Simulation summary

DFT (PBEsol) run on Sr5Bi3 (P6_3/mcm, #193) finished: cell volume per atom = 37.3 Å^3/atom
r2SCAN meta-GGA run on ZrNbN2 (Pmma, #51) finished: cell volume per atom = 11.3 Å^3/atom
DFT (PBE) run on TiCo2Al2 (I4/mmm, #139), biaxial ε∥ = +1%, (001) plane finished: cell volume per atom = 13.5 Å^3/atom
PET-OMat-S (machine-learned potential) run on GeSi2O6 (C2), -0.5% biaxial strain in the (001) plane finished: cell volume per atom = 13.5 Å^3/atom
DFT (PBE) run on ordered Sc0.5In0.5N (C2/m, #12), biaxial ε∥ = -0.8%, (001) plane finished: cell volume per atom = 12.2 Å^3/atom
SevenNet-l3i5 (machine-learned potential) run on Zr2Co2In (P4/mbm) finished: cell volume per atom = 17.3 Å^3/atom
SCAN run on PbAl2ZrO6 (P4/mmm, #123) finished: cell volume per atom = 10.1 Å^3/atom
DFT (PBE) run on NiAs2 (nickel diarsenide) (Fm-3m, #225), +0.5% [110] uniaxial strain finished: cell volume per atom = 17.1 Å^3/atom; vs experiment: unstrained NiAs2 (Pnnm): volume 16.29 Å³/atom (diffraction)
r2SCAN meta-GGA run on inverse Heusler Mn2CoSi (F-43m) (remark: doubtful) finished: cell volume per atom = 12.3 Å^3/atom
DFT (PBEsol) run on Sn4ZnS5 (I4/mmm, #139) finished: cell volume per atom = 23.0 Å^3/atom
vdW-DF-cx run on In2NP (P-3m1, #164) finished: cell volume per atom = 16.7 Å^3/atom
MACE-MPA-0 (machine-learned potential) run on Cu2PbO2 (C2/c, #15) finished: cell volume per atom = 15.7 Å^3/atom; vs experiment: volume 15.08 Å³/atom (diffraction)